1. RbPt4P [P-1]: DFT-r2SCAN calculated E_gap 0.00 eV
2. NaCoF3 [R3c]: r2SCAN+U magnetization M 0.00 Bohr magnetons per atom
3. SmNi4Cd [F-43m]: DFT-PBEsol ρ 9.75 g/cm3, total DOS at the Fermi energy 0.72 per eV per atom
4. Tl2GeBr6 [Fm-3m]: DFT-HSE06 calculated E_gap 1.38 eV
5. LiCo2O4 [P2/m]: r2SCANh calculated E_gap 1.57 eV
6. V2WCl7 [Cm]: r2SCAN+U cell volume per atom 24.0 Å³/atom
7. dipotassium trisulfide [Cmc21]: HSEsol cell volume per atom 26.4 Å³/atom; vs experimental value: volume = 27.08 Å³/atom (diffraction)
8. CaMgGe [Pnma]: DFT-PBE K0 47 GPa
9. Cs2NaEuBr6 [Fm-3m]: r2SCAN+rVV10 ρ 4.23 g/cm3, decomposition energy ΔEd (compound minus competing phases) -2 meV per atom, cohesive energy Ec 3.36 eV per atom
10. Ni4CuZn3 [P4/mmm]: DFT-r2SCAN magnetization M 0.00 Bohr magnetons per atom
11. antimony(III) oxide fluoride [P2/c]: DFT-PBE calculated E_gap 3.09 eV
12. BeMn2Si2O7 [P-421m]: r2SCAN+U+rVV10 ρ 3.81 g/cm3, decomposition energy ΔEd (compound minus competing phases) 62 meV per atom
13. TlTaS3 [Pna21]: DFT-r2SCAN formation energy from the elements -0.93 eV per atom
14. Li4PdCdGe2 [P-4m2]: DFT-r2SCAN formation energy from the elements -0.44 eV per atom
15. MgPtTe2Br2 [P3m1]: r2SCAN+rVV10 formation energy from the elements -1.04 eV per atom
16. Dy2SF4 [Immm]: DFT-PBE ρ 6.16 g/cm3
17. MgIrSn4 [I4/mcm]: DFT-r2SCAN ρ 8.56 g/cm3, decomposition energy ΔEd (compound minus competing phases) 88 meV per atom, cohesive energy Ec 3.79 eV per atom, total DOS at the Fermi energy 0.45 per eV per atom
18. Be3MnO4 [P21]: r2SCAN+U largest atom-resolved magnetic moment 3.99 μ_B, magnetisation μ0M 0.00 T, energetic preference for ferromagnetism over the lowest-lying alternative ordering -50.3 meV per magnetic atom
19. Ni2FeSbO6 [R3]: r2SCAN+U magnetization M 0.00 Bohr magnetons per atom
20. MgOsSi [Pnma], (101) surface: DFT-r2SCAN surface energy γ 1.54 J m⁻²
21. YCoGa2 [Cmcm]: DFT-r2SCAN ρ 6.96 g/cm3, total DOS at the Fermi energy 0.78 per eV per atom
22. Zn4BeTe5 [I-4]: r2SCAN+rVV10 ρ 5.62 g/cm3, decomposition energy ΔEd (compound minus competing phases) 4 meV per atom, cohesive energy Ec 2.83 eV per atom
23. arsenic [P2/m]: DFT-r2SCAN lowest intraband plasma frequency over all polarization directions 0.43 eV, ħω_p (largest principal component) 0.76 eV, square root of the Fermi-surface average of v_F² 2.77 10⁵ m/s, product of bulk resistivity and electron mean free path 381.2 10⁻¹⁶ Ω m², resistivity–mean free path product along the most favorable axis 288.1 10⁻¹⁶ Ω m², product of bulk resistivity and mean free path along the least favourable axis 603.4 10⁻¹⁶ Ω m²
24. chlorine trifluoride [P-1]: r2SCAN+rVV10 magnetization M 0.00 Bohr magnetons per atom
25. perovskite thulium chromite: DFT-r2SCAN formation energy from the elements -3.27 eV per atom
26. CuCdVO4 [Cmcm]: DFT-r2SCAN K0 116 GPa
27. Ce4U3O12 [P-3m1]: r2SCAN+U formation energy from the elements -3.72 eV per atom
28. LaAgSnSe3 [P3m1]: r2SCAN+rVV10 formation energy from the elements -1.08 eV per atom
29. MnFeO3(OH) [Pm]: r2SCAN+rVV10 formation energy from the elements -1.70 eV per atom
30. Hg4CdO5 [Ama2]: r2SCAN+rVV10 modulus of rigidity (G) 15 GPa, E-modulus 41 GPa
31. MnCoP2 [Pmn21]: DFT-PBE formation energy from the elements -0.64 eV per atom
32. GdLuO3 [Pnma]: DFT-PBE calculated smallest valence-to-conduction band separation at the same k-point 3.01 eV